Computed values

## SnInO4 (I-4m2), -1.2% biaxial strain in the (110) plane
PBEsol results
cell volume per atom: 14.4 Å³/atom

## B11 TiAu (P4/nmm), +2% biaxial strain in the (001) plane
PBEsol results
cell volume per atom: 16.7 Å³/atom
observed: unstrained TiAu (Pm-3m): volume 17.23 Å³/atom (diffraction)

## ZrTiV3Ni (#160)
r²SCAN results
cell volume per atom: 15.0 Å³/atom

## Na2AgAuSe2 (P-6m2)
LDA results
cell volume per atom: 21.1 Å³/atom

## α-Zr
LDA results
cell volume per atom: 21.8 Å³/atom
observed: volume 23.28 Å³/atom (diffraction)

## Sc2LiAgSe4 (#46)
r²SCAN results
cell volume per atom: 21.5 Å³/atom

## VMnCoPt (Pmmm)
r²SCAN results
remark: doubtful
cell volume per atom: 13.4 Å³/atom

## In2NP (#8)
PBEsol results
cell volume per atom: 19.9 Å³/atom

## ordered CdPbS0.5SeTe0.5 (#38)
PBEsol results
cell volume per atom: 31.1 Å³/atom

## ordered Ta0.5Nb0.5W0.5Mo0.5 (#216), +2.25% uniaxial strain along [001]
r²SCAN results
cell volume per atom: 16.9 Å³/atom

## PdInF6 (P-1), +1.2% uniaxial strain along [100]
SevenNet-0 (machine-learned potential) results
cell volume per atom: 14.6 Å³/atom

## ordered ZrAuAl0.25Ga0.75 (#215)
r²SCAN+SOC results
cell volume per atom: 20.5 Å³/atom

## Ba5As3 (#193), +1.5% biaxial strain in the (0001) plane
r²SCAN results
cell volume per atom: 38.4 Å³/atom

## BaAg2GeSSe3 (P1)
r²SCAN results
cell volume per atom: 26.3 Å³/atom

## C8H10N14O4 (#2), +1% biaxial strain in the (001) plane
HSE06+D3 results
cell volume per atom: 10.1 Å³/atom
observed: unstrained C8H10N14O4 (P-1): volume 9.96 Å³/atom (150 K, diffraction)

## tetragonal perovskite SrZrO3
MACE-MPA-0 (machine-learned potential) results
cell volume per atom: 14.4 Å³/atom
observed: SrZrO3 (Pnma): volume 13.79 Å³/atom (diffraction)

## Ti2CoSi2 (#127)
PBEsol results
cell volume per atom: 13.4 Å³/atom

## LaFeCN (#129), at 5 GPa
PET-OMat-S (machine-learned potential) results
cell volume per atom: 11.9 Å³/atom

## Zr3Ga (Pm-3m)
SevenNet-0 (machine-learned potential) results
cell volume per atom: 20.8 Å³/atom

## Hf3FeCo2 (#123)
PBEsol results
cell volume per atom: 14.9 Å³/atom

## MgY2 (#139), +1.5% biaxial strain in the (100) plane
r²SCAN+SOC results
cell volume per atom: 30.2 Å³/atom

## Ni3PdPt4Bi8 (#164)
PET-OMat-S (machine-learned potential) results
cell volume per atom: 22.1 Å³/atom

## MgLa2FeO6 (#12), at 2 GPa
PET-OMat-S (machine-learned potential) results
cell volume per atom: 11.8 Å³/atom

## TaNb2MoCo8 (#156), at 5 GPa
HISS results
remark: doubtful: the cell isn't fully relaxed
cell volume per atom: 13.1 Å³/atom